First-principles data

According to r2SCAN+rVV10, Bi₂BaO₄ (space group C2/m) has a cell volume per atom of 19 A^3/atom. At the r2SCAN+rVV10 level, AlGeO3 (space group P-31m) shows a cell volume per atom of 12 A^3/atom. According to DFT-r2SCAN, PtCaSb (space group Pnma) has a cell volume per atom of 22 A^3/atom. At the r2SCAN+rVV10 level, Ta₂Sr₄O₉ (space group P3̄c1) shows a cell volume per atom of 15 A^3/atom. At the DFT-r2SCAN level, La₂O₄ (space group C2/m) shows a cell volume per atom of 16 A^3/atom. According to DFT-r2SCAN, GaCu₃Dy₄ (space group R3̄m) has a cell volume per atom of 21 A^3/atom. According to DFT-r2SCAN, Nb6PtAu (space group Pm-3) has a cell volume per atom of 18 A^3/atom. At the DFT-r2SCAN level, CuV₇₂Ge₂₃N₂₄ (space group Fmm2) shows a cell volume per atom of 12 A^3/atom. In the lab, TaLiO3 (R3c) shows a volume of 10.57 Å³/atom (293 K, diffraction). According to r2SCANh, TaLiO₃ (space group P1̄) (no spin) has a cell volume per atom of 11 A^3/atom. According to DFT-r2SCAN, Ca3Ir2In2 (space group Pbcm) has a cell volume per atom of 24 A^3/atom. At the r2SCAN+rVV10 level, Li₃AsO₄ (space group Pmn2₁) shows a cell volume per atom of 10 A^3/atom. At the DFT-HSE06 level, SrP2 (space group P21/c) shows a cell volume per atom of 24 A^3/atom. According to DFT-r2SCAN, Ba2PbO3 (space group P-1) has a cell volume per atom of 22 A^3/atom. At the r2SCAN+rVV10 level, orthorhombic Ca₂Si (space group Pnma) shows a cell volume per atom of 27 A^3/atom. According to r2SCAN+rVV10, PbBaI₄ (space group C2/m) has a cell volume per atom of 47 A^3/atom. At the r2SCAN+rVV10 level, AlInLi₂S₄ (space group I4̄) shows a cell volume per atom of 21 A^3/atom.